First-principles data

Pd4Ag2ZnGa [P4/mmm] by PBEsol (remark: without LO-TO splitting) -> top optical phonon 231 cm-1
Ca4NiSe6 [R-3c] by HSE06 -> calculated band gap 0.5 eV
RuFeCoGa [F-43m] by PBEsol+DMFT -> largest lasting moment of a d shell in the paramagnet 2.619 μB, largest instantaneous moment of a d shell 2.830 μB
WRhCoCu [F-43m] by WC -> density of states within about 0.2 eV of the Fermi level 0.863 states/eV per atom, mean Fermi velocity 2.069 10⁵ m/s, spin polarisation near the Fermi level 25.08 %
CaO2 [Fm-3m] by HSE12 (remark: doubtful: a missing or small moment may come from starting with too little spin, or none) -> density of states within about 0.2 eV of the Fermi level 1.529 states/eV per atom, mean Fermi velocity 3.020 10⁵ m/s
Ti7Cr6 [R-3m] by r2SCAN -> volume 14 Å³/atom
Ag3AuSe2 [R32] by SevenNet-l3i5 (machine-learned potential) -> energy of formation -0.1 eV/atom; vs experiment: Ag3AuSe2 (I4132): formation enthalpy = -0.1333 eV/atom (powder, 298.15 K, EMF of solid-state galvanic cells)
Ag2NiAl3 [P3m1] by MACE-MPA-0 (machine-learned potential) -> elastic constant C44 25.56 GPa, Poisson's ratio (Hill average) 0.352, longitudinal speed of sound in a polycrystal 4.517 km/s, transverse speed of sound in a polycrystal 2.158 km/s, elastic Debye temperature 289.3 K
HMnOI [Cmc21] by PBEsol -> calculated band gap 1.2 eV
TiNbAs [P4/nmm] by PET-OMat-S (machine-learned potential) -> bulk modulus 144 GPa
Ti3VSe3Te5 [P3m1] by r²SCAN+rVV10 -> lattice constant a 3.626 Å, lattice constant c 26.98 Å, density 5.782 g/cm³, mean distance to the nearest neighbour 2.663 Å
LaAuSe2 [Pc], on the lattice of LaAuS2 by r2SCAN (remark: doubtful: a control may not isolate what it is meant to, or may not be quite as described) -> calculated band gap 1.7 eV
CrSCl [Pmmn], +1% biaxial strain in the (001) plane, other dimensions held by rev-vdW-DF2 -> largest spin moment on one atom 2.896 μB, magnetocrystalline anisotropy (positive for an easy axis) -0.004 meV/atom, magnetocrystalline anisotropy per volume (positive for an easy axis) -0.031 MJ/m³, orbital moment of the most magnetic element -0.022 μB, energy relative to the unstrained cell 1.664 meV/atom, mean in-plane stress, positive in tension 1.585 GPa
BaBiSe2F [P4/nmm], +0.5% uniaxial strain along [110] by r2SCAN -> energy relative to the unstrained cell 0.142 meV/atom, uniaxial stress, positive in tension 0.415 GPa
Ni2RuAl4 [R3m] by BEEF-vdW -> energy of formation -0.2 eV/atom
C3H9ClSi [P21/m] by HSE06+D3 -> mean electron mass 0.55 m_e